First-principles data

Ta2NaKO6 (R3m) by r²SCAN -> mass per unit volume 6.90 g/cm^3, decomposition energy (negative if stable) 14 meV/atom, E_coh 6.39 eV/atom
HgCs2S2 (Pbam) by HSE06 -> theoretical energy gap 3.29 eV
YBrCl4 (P21/m) by r2SCAN+rVV10 -> main component V_zz of the bromine EFG tensor 125.94 10²¹ V/m², field-gradient asymmetry (V_xx − V_yy)/V_zz at the Br nucleus 0.08, bromine-79 nuclear quadrupole resonance (NQR) frequency 470.5 MHz, quadrupole coupling constant (QCC) of bromine-79 940.0 MHz
HfSb2Se5 (P-3m1) by HSE06 with spin-orbit coupling -> HSE06 direct–fundamental gap difference including SOC 0.34 eV, HSE06 band gap reduction due to spin-orbit coupling 0.01 eV
AlLuF6 (I4/m) by r²SCAN -> formation energy from the elements -4.10 eV/atom
K2CdCl2F2 (I4/mmm) by an optimally tuned hybrid (PBE-based) -> tuned amount of Fock exchange in the short range 48.6 %, spread Ω of the Wannier function used in the optimal tuning 1.45 Å²
NaICl2 (R-3m) by r2SCAN+rVV10 -> mass per unit volume 2.98 g/cm^3, E_coh 2.46 eV/atom
Ba4N2HCl (R-3m) by r2SCAN+rVV10 -> net spin moment 0.00 μB/atom
NaYTiO4 (Pnma) by r²SCAN -> formation energy from the elements -3.23 eV/atom
BeY2O4 (Pnma) by HSE06 -> theoretical energy gap 5.77 eV
MgTl2SiSe4 (P4/nbm) by r2SCAN+rVV10 -> atomic volume 26.4 Å^3/atom
MgS (P63/mmc) by r2SCAN+rVV10 -> atomic volume 20.9 Å^3/atom [lab value: MgS (Fm-3m): volume 17.61 Å³/atom (diffraction)]
Mg2BaSb2 (I4/mmm) by r²SCAN -> mass per unit volume 4.60 g/cm^3, decomposition energy (negative if stable) 43 meV/atom, E_coh 3.04 eV/atom [lab value: Mg2BaSb2 (Al2CaSi2 type, P-3m1): density 4.47 g/cm³ (X-ray density)]
WBa3O3N2 (I4cm), temperature: 300 by PBEsol -> proportion of heat-carrying phonon scattering caused by 4-phonon interactions at 300 K (Peierls-Boltzmann equation, DFT-PBEsol) 22 %, phonon mean free path at 50% cumulative lattice thermal conductivity at 300 K (BTE, PBEsol) 7.0 nm
ordered K0.75Na0.25Ge (Cmcm), temperature: 300 by Boltzmann equation in PET-MAD, on a structure that the potential relaxed and DFT didn't -> orientationally averaged κ_ph at T = 300 K from the BTE with MLIP force constants 0.44 W/m-K, lattice contribution to the thermal conductivity at 300 K, maximum over all directions (Boltzmann transport, machine-learnt potential) 0.54 W/m-K, κ_L along the lowest-κ direction at 300 K (MLIP, BTE) 0.37 W/m-K, ratio of κ_L along the most conductive direction to that along the least conductive at 300 K (Boltzmann transport, ML interatomic potential) 1.46, orientation-averaged phonon thermal conductivity at 300 K excluding phonon-isotope scattering (BTE with MLIP force constants) 0.44 W/m-K, average phonon linewidth as a percentage of frequency at 300 K from a BTE calculation with a machine learning potential (MLP) 5.6 %
CdBa2As2 (Cmc21), gap: HSE06, wavelength: 589, thickness: 500 by r2SCAN+rVV10 -> theoretical E_P at the smallest direct gap 0.63 eV
Ba2KSbO (P4/mmm) by r2SCAN+rVV10 -> mass per unit volume 4.96 g/cm^3, decomposition energy (negative if stable) -7 meV/atom, E_coh 3.96 eV/atom
MoNbB3 (Cmcm) by r²SCAN -> width of the energy window where the principal components of Re ε differ in sign 0.00 eV, CIELAB chroma C*_ab 10, CIELAB lightness 83, colour coordinate a* 2, b* value 10, integrated solar absorptance A_sol of an optically flat surface 33 %
LiSr2AgSb2 (P-6m2) by r2SCAN+rVV10 -> DOS effective mass of electrons m_de 1.094 m₀, lightest principal electron mass 0.25 m₀, m*_e along the heaviest axis 1.049 m₀, energy separation to the next conduction band at the CBM 0.69 eV, density of states effective mass of holes m_dh 0.386 m₀, hole effective mass in the lightest direction 0.152 m₀
GaPtTh (P-62m) by r²SCAN -> atomic volume 21.2 Å^3/atom
LiGeSbTe3 (Cm) by r2SCAN+rVV10 -> net spin moment 0.00 μB/atom
CaNaBO3 (P63/mmc) by r²SCAN -> theoretical direct gap E_g^dir 3.03 eV
Tl6SeCl4 (P4/mnc) by r2SCAN+rVV10 -> theoretical energy gap 1.61 eV
NaTiON (Pmmn) by r²SCAN -> mass per unit volume 3.19 g/cm^3, E_coh 5.43 eV/atom